Calculated properties

vdW-DF-cx predicts that Sn5O6 in P21/c (+3.6% uniaxial strain along [001]) has a calculated bandgap of 1.6 eV.
PET-OMAD-S (machine-learned potential) predicts that VTaO₅ in Cmcm (under 2 GPa pressure) has a mean atomic volume of 15 Å^3/atom. When VTaO5 (Pnma) at ambient pressure is measured, the volume is 16.19 Å³/atom (diffraction).
PBE predicts that Ba₂AsVO₆ in Amm2 (remark: doubtful: the k-mesh, or the interpolation on it, may be too coarse) has a magnetic moment of 0.1 μB/atom.
PBE predicts that a 2D form of ordered Sn₀.₅Ge₀.₅Se₀.₅Te₀.₅ (uniaxially strained in-plane by -0.8%, normal to a shortest lattice vector) (remark: doubtful) has an electron affinity of 3.2 eV.